DFT-PBE gives In$_{6}$N$_{5}$P in Cm a volume of 17.6 Å³/atom.
rev-vdW-DF2 predicts that Pb$_{2}$InNbO$_{6}$ in Pmm2 (lattice parameters set to Pb$_{2}$InVO$_{6}$ values) has a mean nearest-neighbor separation of 2.029 Å and an average distance from the Nb site to its 5 nearest neighbors of 1.922 Å.
vdW-DF-C09 predicts that RuIrCo in P3m1 has a DOS near E$_{F}$ (about ±0.4 eV) of 1.216 states/eV per atom and a maximum local spin moment of 1.218 μ_B.
DFT-r2SCAN predicts that an atomically thin sheet of MoTeSe (remark: without LO-TO splitting) has a highest optical phonon frequency at Γ of 325 cm^-1.
PET-OMat-S (machine-learned potential) gives Sn2STe in P4/mmm a volume of 29.3 Å³/atom.
GW (G0W0 from LDA) predicts that BP in P6$_{3}$mc (lattice parameters set to BAs values) has a calculated E$_{g}$^dir of 3.279 eV. Experimentally, BP (F-43m) has a smallest direct gap of 4.25 eV (film, photo- and electroreflectance).
DFT-HSE06 predicts that an atomically thin sheet of NiI$_{2}$ has a calculated electronic band gap of 2.44 eV.
PBE+U predicts that Ruddlesden–Popper Na$_{2}$Gd$_{2}$Ti$_{3}$O$_{10}$ has a volume of 12.4 Å³/atom.
HSE06@PBE predicts that ordered Ge$_{0.5}$Si$_{0.5}$O$_{2}$ in C2 (lattice parameters set to SnSiO$_{4}$ values) has a calculated E$_{g}$^dir of 5.694 eV.
DFT (LDA) gives Nb$_{2}$Se$_{5}$ in I4/mmm a density of 3.591 g/cc, a mean nearest-neighbor separation of 2.417 Å, a unit-cell parameter a of 6.719 Å, a c-axis length of 11.90 Å and an average distance from the Se site to its 2 nearest neighbors of 2.435 Å.
RPBE gives δ′-NbN in P63/mmc (remark: doubtful: it includes the strain energy of another functional's geometry) an E$_{form}$ of -0.83 eV/atom. In experiments on NbN (phase not stated), the formation enthalpy is -237.7 kJ/mol, or -1.232 eV/atom (298 K).
MACE-MPA-0 (machine-learned potential) predicts that HfZrGe2O8 in I-4 has a C$_{44}$ of 72.73 GPa, a polycrystalline Poisson's ratio ν (Hill average) of 0.312, a speed of sound (longitudinal, polycrystalline) of 6.869 km s⁻¹, a transverse wave speed c$_{T}$ in a polycrystalline solid of 3.591 km s⁻¹ and a Θ$_{D}$ (elastic) of 542.6 K.
DFT-PBE predicts that SnPbGe2 in R3m (+0.5% uniaxial strain along [0001]) has a mean strain normal to the load axis of -0.107 %.
DFT-PBE predicts that tetragonal SrHfO$_{3}$ in I4/mcm has a volume of 14.1 Å³/atom.
DFT-PBEsol predicts that V$_{2}$N$_{3}$ in P$\bar{3}$m1 has a unit-cell parameter a of 2.780 Å, a c-axis length of 6.195 Å, a density of 5.762 g/cc and a mean nearest-neighbor separation of 1.740 Å.
PBE0@PBE gives ordered In$_{0.5}$Al$_{0.5}$P in P3m1 a calculated electronic band gap of 2.81 eV. Experimentally, In0.5Al0.5P (alloy, F-43m) has a smallest direct gap of 2.69 eV (film, 5 K).
PBE+U predicts that Li2MnRhF7 in Ima2 has a volume of 13.3 Å³/atom.
DFT-PBE gives LiNbO3 in C2/m a calculated electronic band gap of 3.63 eV. Experimentally, LiNbO3 (R3c) has a band gap of 4.0 eV (approximate value).
r²SCAN+D3(BJ) gives an atomically thin sheet of LaBr$_{2}$ (isotropic in-plane strain of +1%) a vacuum work function of 4.00 eV.
optB86b-vdW gives TiTaRuAl in F-43m (at 2 GPa) a DOS near E$_{F}$ (about ±0.2 eV) of 1.314 states/eV per atom and a mean magnitude of the group velocity on the Fermi surface of 2.456 10⁵ m/s.
DFT (LDA) predicts that InBTeF$_{4}$ in F$\bar{4}$3m (remark: doubtful) has a DOS near E$_{F}$ (about ±0.2 eV) of 0.069 states/eV per atom.
BLYP predicts that Sc$_{2}$V$_{2}$CoCu in P4/mmm has a DOS near E$_{F}$ (about ±0.2 eV) of 0.795 states/eV per atom, a degree of spin polarisation around E$_{F}$ of 1.88 % and a maximum local spin moment of 0.591 μ_B.
PET-OMAD-S (machine-learned potential) gives Zn$_{2}$Cd$_{4}$Se$_{3}$Te$_{3}$ in P3m1 (remark: without LO-TO splitting) a highest optical phonon frequency at Γ of 214 cm^-1.
PET-OMat-S (machine-learned potential) predicts that Ta3Mo3Ga2C4 in P3m1 has a volume of 12.9 Å³/atom.
DFT-PBE gives ZrVSi$_{2}$ in Pmn2$_{1}$ a DOS near E$_{F}$ (about ±0.2 eV) of 0.645 states/eV per atom.
HSE06@PBE gives Hf$_{2}$GeSiO$_{8}$ in Pm (under +1.5% shear between [001] and [010]) a calculated electronic band gap of 4.47 eV.
AM05 predicts that zinc-blende MgS has an average high-frequency dielectric constant of 4.040, a mean long-wavelength refractive index of 2.010 and a n$_{e}$ − n$_{o}$ of 0.000. Experimentally, MgS (Fm-3m) has a refractive index of 2.271 (at 589 nm, 298 K). Experimentally, MgS (rock-salt, Fm-3m) has an electronic permittivity of 5.11.
rev-vdW-DF2 predicts that Pb3AsPO8 in R3m has a volume of 14.1 Å³/atom.
DFT-PBEsol gives Cs$_{6}$AuCuO$_{2}$ in P$\bar{6}$m2 (-0.5% (0001) biaxial strain) (remark: doubtful) a c-axis length of 6.956 Å and a lattice strain Δd/d$_{0}$ of the (0001) planes of -0.112 %.
MACE-MPA-0+D3(BJ) (machine-learned potential) predicts that InGaPSb in P3m1 (-1.2% biaxial strain in the (0001) plane) (remark: without LO-TO splitting) has a highest optical phonon frequency at Γ of 338 cm^-1.
DFT-PBE predicts that ZnGeN$_{2}$ in P3m1 has a density of 5.751 g/cc, a mean nearest-neighbor separation of 1.893 Å, a unit-cell parameter a of 3.214 Å, a c-axis length of 5.358 Å and a shortest interatomic distance involving Zn of 1.987 Å.
DFT-PBEsol predicts that TiSiCSn in Pmm2 has a magnetization M of 0.25 μB per atom.